r2SCAN predicts that NaSrP (F-43m) has a mean atomic volume of 29.1 Å³/atom.
r²SCAN+rVV10 gives In4SbAs3 (P-43m) a mean atomic volume of 29.7 Å³/atom.
r²SCAN+D4 predicts that monoclinic MoBrCl3 (C2/m) has a mean atomic volume of 24.7 Å³/atom.
r2SCAN predicts that Zr2Mo2C3 (R-3m) has a mean atomic volume of 12.7 Å³/atom.
r2SCAN gives cubic Mn3Co8Si5 (Pm-3m) a mean atomic volume of 10.8 Å³/atom.
r²SCAN+rVV10 predicts that Cd5Te4Se (I-4) has a mean atomic volume of 33.3 Å³/atom.
r2SCAN gives SrAg3As2 (C2/m) a mean atomic volume of 21.5 Å³/atom.
r2SCAN predicts that TaMoN (P4/nmm) has a mean atomic volume of 12.3 Å³/atom. As measured, it has a volume of 12.34 Å³/atom (diffraction).
r²SCAN+U predicts that tetragonal SrCuF4 (I4/mcm) has a mean atomic volume of 14.1 Å³/atom. As measured, it has a volume of 14.16 Å³/atom (diffraction).
r2SCAN gives O3-type NaCrS2 (R-3m) a mean atomic volume of 17.9 Å³/atom. Experiment gives it a volume of 17.77 Å³/atom (300 K, diffraction).
r2SCAN gives Ag2GeTeS2 (Cmc21) a mean atomic volume of 25.2 Å³/atom.
r2SCAN predicts that Ca10Si3O12(SO4)3F2 (Pm) has a mean atomic volume of 12.7 Å³/atom.
r²SCAN+U gives Zn2Mn3O8 (P63mc) a mean atomic volume of 10.2 Å³/atom.
r2SCAN predicts that NiTa2O6 (P42/mnm) has a mean atomic volume of 11.3 Å³/atom. In experiments on it, the volume is 11.33 Å³/atom (diffraction).
r2SCAN predicts that Cu2Mn3TiS8 (R-3m) has a mean atomic volume of 17.5 Å³/atom.
r2SCAN gives SrPtGa (Pnma) (no spin) a mean atomic volume of 21.9 Å³/atom.
r2SCAN predicts that Cd2ZnSe3 (Cmc21) has a mean atomic volume of 26.6 Å³/atom.
r2SCAN predicts that tetragonal Cr9CoB6 (I4/m) has a mean atomic volume of 9.1 Å³/atom.
r2SCAN predicts that rhombohedral SrGe(BO3)2 (R-3) has a mean atomic volume of 10.8 Å³/atom.
r2SCAN gives trigonal LiLaAlGe2 (P3m1) a mean atomic volume of 22.8 Å³/atom.
r2SCAN gives thortveitite-type In2Si2O7 a mean atomic volume of 12.0 Å³/atom. Experiment gives it a volume of 11.89 Å³/atom (300 K, diffraction).
r²SCAN+rVV10 gives monoclinic SiP2O7 (P2_1/c) a mean atomic volume of 9.3 Å³/atom. In experiments on SiP2O7 (P63), the volume is 11.48 Å³/atom (diffraction).
r2SCAN predicts that Hf4NiSi (P4/mcc) has a mean atomic volume of 18.2 Å³/atom.
r2SCAN gives LiSrSb (Pnma) a mean atomic volume of 27.5 Å³/atom. In the lab, it shows a volume of 27.29 Å³/atom (diffraction).
r2SCAN predicts that tetragonal CsHg8 (I4/mmm) has a mean atomic volume of 31.9 Å³/atom.
r2SCAN predicts that orthorhombic Sc3Te2 (Pnma) has a mean atomic volume of 23.9 Å³/atom.
r2SCAN gives rhombohedral Ti2Ni2Be15 (R-3m) a mean atomic volume of 9.0 Å³/atom.
r2SCAN gives tetragonal ScNb2O6 (P4_2/mnm) a mean atomic volume of 11.9 Å³/atom.
r2SCAN predicts that α-Fe2O3 (R-3c) has a mean atomic volume of 10.0 Å³/atom. As measured, Fe2O3 (R-3c) has a volume of 10.06 Å³/atom (diffraction).
r2SCAN gives tetragonal Lu5Ni2Bi (I4/mcm) a mean atomic volume of 23.2 Å³/atom.
r2SCAN gives orthorhombic ErVO3 a mean atomic volume of 11.0 Å³/atom.
r2SCAN gives Zr2TaTe6 (C2/m) a mean atomic volume of 31.0 Å³/atom.